Calculated properties

Experiment gives unstrained ZnSnP2 (I-42d) a hole mobility of 55 cm²/(V s) (295 K). PBEsol on HSE06 bands+SOC predicts that tetragonal ZnSnP2 (zinc tin diphosphide) [#115] (-1% equibiaxial strain in (001)) has an electron mobility averaged over all directions at room temperature of 1227 cm2/V·s, an electron mobility at room temperature averaged over directions in the strained plane of 1181 cm2/V·s, a μe at room temperature (⊥ strained plane) of 1319 cm2/V·s, a hole mobility μh at room temperature (averaged over directions) of 301.8 cm2/V·s, a mean mobility of holes parallel to the strained plane at room temperature of 304.2 cm2/V·s and an out-of-plane hole mobility at room temperature (normal to the strain plane) of 297.0 cm2/V·s.

r²SCAN gives BaPdInZn2 [I4mm] a (ρλ)_c of 21.18 10⁻¹⁶ Ω m².

SCAN+rVV10 predicts that tetragonal Sr2RuN2 [#139] has an atomic volume of 19.0 A^3/atom.

PET-MAD-S 1.6 (machine-learned potential) gives tetragonal YHfSb [#129] an atomic volume of 25.1 A^3/atom.

GGA-PBEsol gives C15 NbCr2 [#227] (+1% equibiaxial strain in (001)) a DOS within ~0.2 eV of EF of 1.153 states/eV per atom, an E(ε) − E(0) of 2.111 meV per atom and a mean in-plane normal stress in the tension-positive convention of 2.451 GPa.

AK13 gives monoclinic AlB2N3 [#8] (+1% equibiaxial strain in (001)) a theoretical minimum direct band gap of 4.149 eV.

GLLB-SC predicts that monoclinic Cd4As5P3 [#3] has an electron band mass of 0.24 m0.

rev-vdW-DF2 gives triclinic ScSbS2 [#1] an atomic volume of 24.9 A^3/atom.

WC predicts that orthorhombic Al3PAsSb [#21] (-3% axial strain in the [010] direction) has a theoretical minimum direct band gap of 1.120 eV.

HSE predicts that rhombohedral Ga5Al3Sb8 [#160] has a formation energy from the elements of -0.27 eV per atom.

Stillinger-Weber (force field) predicts that trigonal ZnHg2SeTe2 [#156] has a min. optical phonon freq. at Γ (imag. as negative) of 35.71 1/cm.

PET-OMat-S (machine-learned potential) predicts that hexagonal TiPtSi [#186] (remark: without LO-TO splitting) has a top zone-centre optical mode of 331 1/cm.